DFT results

crystal; space group; case; theory; remark; result; experiment
PtNiGe2 (platinum nickel germanide); No. 6; (100) biaxial strain, ε = +2.4%; LAK; -; theoretical band gap 0.00 eV; -
C10H24Cu2N4O8; No. 2; 2 GPa; LDA; not the ground state; net spin moment 0.00 μB/atom; -
CsTlIn2Cl4 (cesium thallium indium chloride); No. 10; cell parameters taken from RbTlIn2Cl4; PBEsol; doubtful; reciprocal of the direction-averaged inverse hole effective mass 1.108 m_0; -
KTaO3 (potassium tantalum oxide); No. 221; -; PBEsol; -; "Hill shear modulus 128.9 GPa; Young's modulus E in the Hill approximation 319.4 GPa; elastic tensor component C11 455.6 GPa; elastic tensor component C12 78.02 GPa; elastic tensor component C44 99.41 GPa"; shear modulus 124 GPa, Young's modulus 316 GPa, C11 434.4 GPa (cubic perovskite, single crystal, Brillouin scattering), C12 103 GPa (cubic, single crystal, 298 K), C44 109 GPa (cubic, single crystal, 298 K)
ScTi2N3 (scandium titanium nitride); No. 164; -; PBEsol; -; "elastic tensor component C33 503.6 GPa; elastic tensor component C44 206.4 GPa; Poisson's ratio (Hill) 0.214; polycrystalline longitudinal sound velocity 10.08 km/s; transverse sound velocity v_t of the polycrystalline aggregate 6.082 km/s; elastic Debye temperature θ_D 935.2 K"; -
GeBiSe3; R-3; -; r2SCAN+D3(BJ); -; reciprocal of the direction-averaged inverse hole effective mass 0.414 m_0; -
MgHg2ZnTe4; Pmm2; -; HSE06; -; "theoretical density 6.251 g/cm^3; average distance from each atom to its closest neighbor 2.739 Å; a-axis lattice constant 4.548 Å; unit-cell parameter b 9.125 Å; lattice parameter c 6.410 Å; average nearest-neighbor distance at the 4-coordinate Hg site 2.834 Å"; -
CdGd3O (cadmium gadolinium oxide); No. 166; uniaxial strain ε = -1% along [0001]; r²SCAN; -; V/N 22.5 Å³/atom; -
Ni-Ag-Sn compound Ni2Ag2Sn3; No. 38; -; MVS; -; density of electronic states g(E) within roughly 0.2 eV on either side of the Fermi level 0.477 states/eV per atom; -
Zr2ZnAl; P4/mmm; -; SevenNet-l3i5 (machine-learned potential); doubtful: it relaxed to a cell whose proportions differ from the given one's by over 8%; "Hill shear modulus 30.22 GPa; Young's modulus E in the Hill approximation 82.53 GPa; elastic tensor component C11 129.5 GPa; elastic tensor component C12 94.95 GPa; elastic tensor component C13 93.82 GPa; elastic tensor component C33 105.4 GPa"; -
W; No. 225; -; r²SCAN; -; "density of electronic states g(E) within roughly 0.2 eV on either side of the Fermi level 1.275 states/eV per atom; avg. Fermi velocity v_F 4.648 10⁵ m/s"; -
RuAsSe; No. 4; +3% biaxial (001) strain at constant perpendicular cell length; PBEsol; -; "strain energy per atom 34.66 meV/atom; mean in-plane stress (negative in compression) 10.00 GPa"; -
MgHgZnS3 (magnesium mercury zinc sulfide); No. 156; -; LDA; -; electron effective mass m* 0.14 m_0; -
α-cristobalite GeO2; No. 92; uniaxial strain ε = -2.4% along [110]; M11-L; -; reciprocal of the direction-averaged inverse hole effective mass 2.964 m_0; -
Nb-Ga-Pt compound Nb6GaPt; No. 200; -; AM05; -; enthalpy of formation -0.32 eV per atom; -
BiSb3As4Te4; No. 8; -; vdW-DF2; -; V/N 36.2 Å³/atom; -
Ru-Co compound RuCo3; No. 187; -; PBEsol; -; enthalpy of formation 0.11 eV per atom; -
Fe-Ga compound FeGa; No. 221; cell parameters taken from AgGa; rev-vdW-DF2; -; theoretical band gap 0.00 eV; -
C5H16N2O10P2; No. 2; 1 GPa; DD-PBE0; -; theoretical direct gap E_g,dir 7.546 eV; -
Co-Ni-Al compound CoNi2Al8; No. 2; -; BEEF-vdW; -; density of electronic states g(E) within roughly 0.4 eV on either side of the Fermi level 0.378 states/eV per atom; -
Sc2AlBN4; No. 6; cell parameters taken from Ga2AlBN4; LDA; -; electron effective mass m* 0.57 m_0; -
Sn-Zn compound SnZn3; No. 221; -; r²SCAN; -; lowest q = 0 optical phonon frequency ν_opt (minus sign if imaginary) 17.53 cm^-1; -
C6H8F4Hg2N2; No. 2; -; r2SCAN+D3(BJ); -; "theoretical density 4.494 g/cm^3; average distance from each atom to its closest neighbor 1.429 Å; a-axis lattice constant 3.616 Å; unit-cell parameter b 7.190 Å; lattice parameter c 8.509 Å; average F-site bond length (first coordination sphere) 2.172 Å"; -
Fe3N2 (iron nitride); No. 139; ferromagnetic order; RPA@PBEsol; doubtful: it includes the strain energy of another functional's geometry; enthalpy of formation 0.12 eV per atom; -